{"compound": "In2Sr6O", "space_group": "Fm-3m", "system": "under uniaxial strain of -1% in the [111] direction", "method": "r2SCAN meta-GGA", "volume [Å³/atom]": 33.6}
{"compound": "Ga6NP5", "space_group": "P3m1", "system": "biaxial ε_∥ = -1%, (0001) plane", "method": "PET-OMat-S (machine-learned potential)", "volume [Å³/atom]": 19.0}
{"compound": "Ca2W2N5", "space_group": "C2/m", "method": "r2SCAN meta-GGA", "volume [Å³/atom]": 14.6}
{"compound": "ZrSe3", "space_group": "P21/m", "method": "DFT-LDA", "volume [Å³/atom]": 22.2, "expt.": "volume 23.74 Å³/atom (diffraction)"}
{"compound": "CoNi", "space_group": "Pmma", "system": "at 10 GPa", "method": "MACE-MPA-0 (machine-learned potential)", "volume [Å³/atom]": 10.5}
{"compound": "Ba3Bi4O9", "space_group": "R32", "method": "DFT (PBEsol)", "volume [Å³/atom]": 19.1}
{"compound": "PbY2C", "space_group": "P6_3/mmc", "method": "MS0", "volume [Å³/atom]": 22.9}
{"compound": "USi2", "space_group": "P6/mmm", "method": "HSE06 hybrid DFT", "remark": "doubtful: it relaxed to a cell whose proportions differ from the given one's by over 8%", "volume [Å³/atom]": 15.9, "expt.": "USi2 (I41/amd): volume 18.14 Å³/atom (diffraction)"}